Cu1 Ge2 O6 Zn3 (#99), 6 GPa | rev-vdW-DF2 | cell volume per atom 12.8 Å3/atom
Ca1 Ge2 (#186) | HSE06 | calculated band gap 0.00 eV
Cr2 O6 Te1 (#136) | PW91 (remark: not the ground state) | maximum site-projected spin moment 2.595 Bohr magnetons; vs expt.: ordered moment 2.45 μB (powder, for Cr, 4.2 K, neutron diffraction)
Sn3SSeTe (I4mm), -2% biaxial strain in the (100) plane | PBEsol | calculated band gap 0.00 eV
cubic KCdF3 (Pm-3m) | PBEsol | ΔHf -2.40 eV/atom
Cd1 Hg1 Se3 Zn1 (#156) | HSE06 | calculated Eg^dir 0.886 eV
C15 MgZn2 (Fd-3m), -3% biaxial strain in the (001) plane | revPBE | calculated band gap 0.00 eV; vs expt.: unstrained MgZn2 (phase not stated): band gap 0 eV (metallic, no gap)
Ba1 F4 Mg1 (#166) | PBEsol | density 4.461 g/cm3 | average distance from each atom to its closest neighbor 2.221 Å | length of lattice vector a 4.081 Å | unit cell dimension c 18.40 Å | mean distance d_avg of the 8 nearest atoms from the Mg site 2.297 Å; vs expt.: Ba1 F4 Mg1 (Cmc21): density 4.5 g/cm³